According to HSE06+D3, P4SeS5 (P1) has a mean atomic volume of 24.5 Å³/atom.
At the DFT (LDA) level, an Al-for-Ge substitution (3-fold site) in Ge$_2$N$_4$Zr (R3m, #160) (on 1 of 8 sublattice sites) (remark: doubtful: it includes the strain energy of another functional's geometry) shows a substitutional energy of -1.38 eV.
According to optB88-vdW, the (001) surface plane of Ir$_2$Rh (I4$_1$/amd, #141) (slab thickness = 22.9 Å) (remark: doubtful: it includes the strain energy of another functional's geometry) has a surface formation energy of 2.95 J/m².
At the SevenNet-l3i5 (machine-learned potential) level, FeSb$_3$SeTe$_3$Y$_8$ (R$\bar{3}$m, #166) shows an enthalpy of formation of -1.12 eV/atom.
At the DFT-PBEsol level, a N-for-O substitution (5-fold site) in AlFeLa$_2$O$_6$ (C2/m, #12) (N doping level: 4.17%) (remark: doubtful: the result may have an error that comes from the set-up or the analysis) shows a theoretical largest gap near E$_F$ of 0.301 eV.
Experiment gives MnSb2 (Pnnm) an ordered moment of 2.7 μB (for Mn, 4 K, powder neutron diffraction). At the DFT (r2SCAN) level, manganese diantimonide (Pa$\bar{3}$, #205) shows a C$_{44}$ of 23.20 GPa, a highest spin moment of any atom of 3.663 μB, a ν$_{VRH}$ of 0.295, a polycrystalline longitudinal sound velocity of 3.796 km s⁻¹, an aggregate shear-wave velocity V$_S$ of 2.046 km s⁻¹ and a θ$_D$ from the mean sound velocity of 235.0 K.
According to DFT (r2SCAN), GaPdSc (P$\bar{6}$m2, #187) has an electronic density of states near the Fermi level (within about 0.2 eV) of 0.544 states/eV per atom and an average Fermi velocity of 4.690 10⁵ m/s.
At the rVV10 level, a 2D sheet of MoTe$_6$V$_2$ (C2/m, #12) (layer number N = 1) shows a cleaving energy of 0.47 J/m².
As measured, MnCu4Sn (F-43m) has an ordered moment of 4.7 μB (for Mn, at 22 K, by neutron diffraction). At the hybrid DFT (HSE06) level, MnCu4Sn (Cm) shows a highest spin moment of any atom of 4.486 μB.
According to DFT (LDA), the (001) surface of Ti2Ga (Cmcm) (6.8 Å film) has an electronic density of states near the Fermi level (within about 0.2 eV) of 1.524 states/eV per atom.
At the hybrid DFT (HSE06) level, the (100) surface of Pd4Au4Ag (I4/mmm) (8.4 Å film) shows an electronic density of states near the Fermi level (within about 0.2 eV) of 0.448 states/eV per atom.
According to rev-vdW-DF2, a neutral Cu-on-Pt antisite in WPt4Cu3 (C2/m) (32-atom cell, from the pure elements) (remark: doubtful: it includes the strain energy of another functional's geometry) has a formation energy of 0.66 eV.
According to PBEsol+SOC, EuCrO4 (I41/amd) has a net magnetic moment μ of 1.16 Bohr magnetons per atom.
According to rVV10, a neutral Pt vacancy (site 2 of 4) in Pt2S3Se (P3m1) (36-atom cell) has an electronic density of states near the Fermi level (within about 0.4 eV) of 0.351 states/eV per atom.
At the rev-vdW-DF2 level, GeSb$_4$SnTe$_8$ (C2/m, #12) shows a mean atomic volume of 31.8 Å³/atom.
At the DFT-PBEsol level, Co$_7$Ti$_6$ (R$\bar{3}$m, #166) shows an aggregate shear-wave velocity V$_S$ of 3.421 km s⁻¹ and a θ$_D$ from the mean sound velocity of 491.3 K.
At the BEEF-vdW level, a neutral Rh-on-Ga antisite in Ga$_2$RhRu (P4/mmm, #123) (32-atom cell, μ$_i$ = μ$_i$(pure element)) (remark: doubtful: it includes the strain energy of another functional's geometry) shows a formation energy of 1.71 eV.
According to DFT-PBEsol, the (001) surface of TiPd8 (I4/mmm) (7.7 Å film) has an electronic density of states near the Fermi level (within about 0.2 eV) of 0.980 states/eV per atom.
According to DD-r²SCANH, a neutral S vacancy defect (site 3 of 5) in Ga$_8$S$_5$Se$_3$ (P3m1, #156) (48-atom supercell) has a theoretical largest gap near E$_F$ of 1.644 eV and a theoretical HOMO-LUMO energy gap ΔE$_{HL}$ of 1.644 eV.
In the lab, CdTe (F-43m) shows a band gap of 1.49 eV (300 K). According to sX-LDA, cadmium telluride (Pnma, #62) has a theoretical bandgap of 1.34 eV.
At the DFT-PBEsol level, a neutral Sr interstitial in Sr3Ga3Al2 (P21/m) (32-atom cell, from the pure elements) shows a formation energy of 2.40 eV.
According to PET-MAD-S 1.6 (machine-learned potential), Pt4Ag (R-3m) has a mean atomic volume of 15.7 Å³/atom.
At the HISS level, a neutral Ga vacancy in Co2Ga2Sn (P-3m1) (30-atom cell) shows an electronic density of states near the Fermi level (within about 0.4 eV) of 0.173 states/eV per atom and a spin polarization ratio near the Fermi energy of 7.63 %.
According to DFT-PBEsol, Fe$_5$V$_2$ (I4/mmm, #139) has an electronic density of states near the Fermi level (within about 0.4 eV) of 0.824 states/eV per atom, a spin polarization ratio near the Fermi energy of 26.87 % and a highest spin moment of any atom of 2.453 μB.
At the DFT-PBEsol level, SSn$_5$Te$_4$ (R$\bar{3}$m, #166) shows a bulk modulus K of 49 GPa.
At the hybrid DFT (HSE06) level, the (10$\bar{1}$0) surface plane of AuV$_6$ (R$\bar{3}$, #148) (slab thickness = 16.1 Å) shows an electronic density of states near the Fermi level (within about 0.2 eV) of 0.665 states/eV per atom.
At the hybrid DFT (HSE06) level, the (10-11) surface of BaMg2P2O8 (P-3) (12.0 Å film) shows an average distance from each atom to its closest neighbor of 1.681 angstrom, a geometric slab thickness excluding atomic radii of 10.63 angstrom and a minimum atomic pair distance r$_{min}$ of 1.511 angstrom.
According to SevenNet-0 (machine-learned potential), Al$_2$Cu$_4$GaInS$_8$ (Amm2, #38) has a mean atomic volume of 19.5 Å³/atom.
According to DFT (r2SCAN), a Mn-for-Cu substitution (site 2 of 2) in Cu$_3$Ga$_3$Se$_8$Si (P$\bar{4}$, #81) (on 1 of 6 sublattice sites) (remark: doubtful: the moment doesn't fit the electron count, so bands are partly filled on this k-mesh) has a net spin magnetic moment per cell of 4.223 μB and a highest spin moment of any atom of 4.144 μB.
In the lab, undoped MoO3 (Pnma) shows a band gap of 2.9 eV (crystalline). At the DSH level, a Ge-for-Mo substitution in molybdite (molybdenum trioxide) (Ge doping level: 25%) (remark: doubtful) shows a theoretical largest gap near E$_F$ of 2.929 eV.
According to DFT-PBEsol, the (11$\bar{2}$0) surface plane of Ir$_3$Zn (P$\bar{6}$m2, #187) (slab thickness = 5.4 Å) has an average distance from each atom to its closest neighbor of 2.539 angstrom, a geometric slab thickness excluding atomic radii of 4.037 angstrom and a minimum atomic pair distance r$_{min}$ of 2.506 angstrom.
At the HISS level, AgSe$_2$Y (P$\bar{3}$m1, #164) shows a theoretical smallest valence-to-conduction band gap at the same k-point of 2.870 eV.